AM05 predicts that hexagonal Ba2Al3Si (space group P-6m2, hexagonal) has a mean atomic volume of 28.7 A^3/atom. MACE-MPA-0+D3(BJ) (machine-learned potential) gives monoclinic CoAsO4 (space group C2/m, monoclinic) (external pressure of 6 GPa) a mean atomic volume of 10.0 A^3/atom. GGA-PBEsol predicts that monoclinic Cu2Au2Ag (space group C2/c, monoclinic) (+1.5% biaxial strain parallel to (001)) has a mean atomic volume of 15.0 A^3/atom. r²SCAN+rVV10 predicts that tetragonal CdBeZn2O4 (space group I-42m, tetragonal) has a mean atomic volume of 11.0 A^3/atom. vdW-DF-cx predicts that orthorhombic BaMg3O4 (space group Cmmm, orthorhombic) has a mean atomic volume of 12.7 A^3/atom. GGA-PBEsol predicts that rhombohedral Mg2ScTaO6 (space group R3, rhombohedral) (+0.75% biaxial strain parallel to (0001)) has a mean atomic volume of 11.0 A^3/atom. PBEsol+D3(BJ) predicts that spinel CdIn2O4 has a mean atomic volume of 13.9 A^3/atom. In the lab, it shows a volume of 13.75 Å³/atom (diffraction). DFT-LDA gives CoSbS (space group Pca21) a mean atomic volume of 15.8 A^3/atom. Experiment gives CoSbS (Pmn21) a volume of 17.15 Å³/atom (diffraction). SevenNet-l3i5 (machine-learned potential) gives orthorhombic Al2TaNbS8 (space group Immm, orthorhombic) a mean atomic volume of 20.4 A^3/atom. Hartree-Fock gives monoclinic MoWSe6 (space group C2/m, monoclinic) (remark: doubtful: the cell isn't fully relaxed) a mean atomic volume of 25.0 A^3/atom. HSE predicts that rhombohedral LiSbTe2 (space group R-3m, rhombohedral) has a mean atomic volume of 28.0 A^3/atom. AM05 predicts that InGa3P2Sb2 (space group P-4m2) has a mean atomic volume of 25.6 A^3/atom. SCAN gives hexagonal Mg6RhIn2 (space group P-62m, hexagonal) a mean atomic volume of 20.3 A^3/atom. WC predicts that tetragonal LaAgF4 (space group P4/mmm, tetragonal) has a mean atomic volume of 15.8 A^3/atom. r²SCAN predicts that monoclinic Mg2Zn2S3O (space group Cm, monoclinic) has a mean atomic volume of 18.3 A^3/atom. MACE-MPA-0 (machine-learned potential) gives Y2B3C (space group Imm2) a mean atomic volume of 11.2 A^3/atom. PET-OMAD-S (machine-learned potential) predicts that tetragonal LuMgNO (space group P4/mmm, tetragonal) (+1% biaxial strain parallel to (110)) has a mean atomic volume of 11.7 A^3/atom. GGA-PBEsol predicts that rhombohedral BAl3AsSb3 (space group R3m, rhombohedral) has a mean atomic volume of 24.7 A^3/atom. AM05 predicts that orthorhombic Co2PdNi3As3 (space group Amm2, orthorhombic) has a mean atomic volume of 12.2 A^3/atom. HSE12 gives Ca2MnTeO6 (space group Fm-3m) (remark: not the ground state) a mean atomic volume of 12.4 A^3/atom. PET-OMat-S (machine-learned potential) predicts that trigonal NaInSe2 (space group P-3m1, trigonal) has a mean atomic volume of 25.1 A^3/atom. Measurements on NaInSe2 (R-3m) find a volume of 23.79 Å³/atom (diffraction). AM05 gives wurtzite ZnO a mean atomic volume of 11.9 A^3/atom. When it is measured, the volume is 11.80 Å³/atom (diffraction). HSE gives tetragonal Ta4Mo3 (space group I4/mmm, tetragonal) a mean atomic volume of 16.7 A^3/atom. HSE predicts that Ca3Sn2PbTe6 (space group C2/m) (-0.5% biaxial strain in the (001) plane) has a mean atomic volume of 32.6 A^3/atom.